First-principles data

At the PBE level, Ag2TiWO6 (No. 146) shows a V/N of 12 Å3/atom.
At the GFN1-xTB (tight binding) level, trigonal MoW<sub>2</sub>S<sub>4</sub>Se<sub>2</sub> (P3m1) (+2% strain along the [0001] axis, no transverse cell relaxation) shows an electron effective mass of 0.84 m₀.
According to rigid-ion Morse (force field), anatase-type tin dioxide (uniaxially strained by -1% along [110]) has a strain energy of 0.785 meV atom⁻¹ and a σ (uniaxial, tension positive) of -1.890 GPa.
At the LDA level, tetragonal Sn<sub>3</sub>Si<sub>2</sub>C (I-4m2) shows an elastic stiffness coefficient c<sub>33</sub> of 122.0 GPa, an elastic stiffness coefficient c<sub>44</sub> of 51.88 GPa, a ν<sub>VRH</sub> of 0.275, an estimated Vickers hardness (empirical correlation) of 6.339 GPa, a longitudinal acoustic velocity (polycrystalline average) of 5.080 km s⁻¹ and a polycrystalline shear wave velocity of 2.831 km s⁻¹.
Measurements on unstrained NiS (hexagonal NiAs-type, low-temperature phase, P63/mmc) find a band gap of 0.15 eV (single crystal, optical reflectivity). According to LDA, alpha-NiS (P63/mmc) (-2.4% biaxial strain in the (0001) plane) has a computed E<sub>gap</sub> of 0.0 eV.
At the PBEsol level, monoclinic ordered Sn<sub>0.5</sub>Si<sub>0.5</sub>O<sub>2</sub> (P2<sub>1</sub>/c) (at 8 GPa) shows a computed smallest valence-to-conduction band gap at the same k-point of 2.403 eV.
At the r2SCAN level, orthorhombic V<sub>3</sub>AgKO<sub>7</sub> (Fmmm) shows a maximum local spin moment of 1.130 Bohr magnetons.
At the rigid-ion Morse (force field) level, Mg2ZnO3 (P-3m1) (+2% biaxial strain in the (0001) plane) shows a strain energy of 7.999 meV atom⁻¹ and an avg. in-plane stress (+ = tension) of 6.623 GPa.
According to SevenNet-0 (machine-learned potential), monoclinic Pt<sub>3</sub>NiSi<sub>4</sub> (Pm) (+2% biaxial strain parallel to (100)) has a V/N of 15 Å3/atom.
At the PBE+D3(BJ) level, rhombohedral BiSbS<sub>3</sub> (R3m) (lattice fixed to that of BiSbSe<sub>3</sub>) shows a computed E<sub>gap</sub> of 0.5 eV.
According to PBEsol, tetragonal InRbS<sub>2</sub> (I-42d) has an electron effective mass of 0.31 m₀.
At the PBEsol level, tetragonal NbDyS<sub>4</sub> (I-4m2) (at 2 GPa) shows a spin polarization around the Fermi energy of -92.61 % and a maximum local spin moment of 4.789 Bohr magnetons.
At the PBE+D3(BJ) level, rhombohedral BiSb<sub>3</sub>Se<sub>3</sub>Te<sub>3</sub> (R3m) (uniaxially strained by -1.6% along [100]) (remark: doubtful: the gap is so narrow that the bands may be inverted) shows a direction-averaged hole mass m<sub>h</sub> (harmonic mean) of 0.107 m₀.
According to PBEsol, monoclinic VLi<sub>7</sub>As<sub>4</sub> (C2/c) (strained +1.2% in shear between [100] and [010]) has an average nearest-neighbour interatomic distance of 2.483 Å, a distance from lithium to the closest atom in its first coordination shell of 2.527 Å and a longest Li–neighbour distance in the first coordination sphere of 3.088 Å.
According to PBEsol, monoclinic GaScO<sub>3</sub> (C2/m) has an electron effective mass of 0.43 m₀.
At the PBE level, monoclinic Ge<sub>2</sub>Sb<sub>2</sub>Se<sub>2</sub>Te<sub>3</sub> (Cm) (+1.5% biaxial strain parallel to (001)) shows a strain energy of 3.068 meV atom⁻¹ and an avg. in-plane stress (+ = tension) of 1.055 GPa.
According to SCAN, tetragonal CdAgHf<sub>2</sub> (P4mm) has a formation energy per atom of -0.1 eV atom⁻¹.
Experiment gives unstrained Si3N4 (P31c) a volume of 10.49 Å³/atom (diffraction). At the PET-MAD-S 1.6 (machine-learned potential) level, α-silicon nitride (-1% biaxial strain parallel to (0001)) shows a V/N of 10 Å3/atom.
According to PET-OMat-S (machine-learned potential), Heusler MnPd2Al (Fm-3m) has a V/N of 15 Å3/atom.
According to PBEsol, rhombohedral ordered Mg<sub>0.25</sub>Zn<sub>0.75</sub>O (R3m) (remark: doubtful) has a relative permittivity ε<sub>r</sub> (electronic contribution, averaged over directions) of 4.641 and an orientationally averaged refractive index in the long-wavelength limit of 2.154.
According to PBEsol, orthorhombic CrVO4 (Cmcm) (+2.4% biaxial strain in the (010) plane) (remark: not the ground state; doubtful) has an electron effective mass of 0.98 m₀.
According to mBJ, cubic Ti<sub>5</sub>SiN<sub>8</sub> (F-43m) has an electron effective mass of 0.43 m₀.
According to PET-MAD-S 1.6 (machine-learned potential), Mg2Zn2SSe3 (P3m1) (-1% biaxial strain in the (0001) plane) has a V/N of 23 Å3/atom.
At the LDA level, monoclinic AlInO<sub>3</sub> (C2/m) shows a V/N of 11 Å3/atom.
At the LDA level, Ti3VSi4 (Pmmm) shows a V/N of 13 Å3/atom.
According to SevenNet-l3i5 (machine-learned potential), Ti3NbO8 (P2/m) (+1.5% biaxial strain in the (100) plane) has a strain energy of 3.893 meV atom⁻¹ and an avg. in-plane stress (+ = tension) of 3.747 GPa.
At the PBE+D3(BJ) level, trigonal ordered HfSe<sub>1.5</sub>Te<sub>0.5</sub> (P3m1) (P3m1 site ordering, fraction of unlike pairs = 25%) shows a unit cell dimension a of 3.744 Å, a cell length c of 12.49 Å, a calculated density of 7.902 g/cm3 and an average nearest-neighbour interatomic distance of 2.698 Å.
According to LAK, rhombohedral HfMoSiN (R3m) has a computed E<sub>gap</sub> of 0.0 eV.
At the PBEsol level, cubic ordered Hf<sub>0.5</sub>Zr<sub>0.5</sub>Nb<sub>2</sub> (F-43m) shows a calculated density of 9.184 g/cm3, an average nearest-neighbour interatomic distance of 2.894 Å, a unit cell dimension a of 7.741 Å and an average of the 6 shortest interatomic distances from the Nb site of 2.737 Å.
At the r2SCAN level, cubic InKLi<sub>2</sub>F<sub>6</sub> (Fm-3m) shows a calculated density of 2.582 g/cm3, an average nearest-neighbour interatomic distance of 2.323 Å, a unit cell dimension a of 8.983 Å and an average of the 12 shortest interatomic distances from the Li site of 3.181 Å.
At the PBE level, ferroelectric orthorhombic hafnium oxide shows a longest O–neighbour distance in the first coordination sphere of 2.266 Å.
At the r2SCAN level, hexagonal Al<sub>3</sub>Zr<sub>3</sub>C<sub>5</sub> (P6<sub>3</sub>/mmc) (+1% biaxial strain parallel to (0001)) shows a V/N of 12 Å3/atom.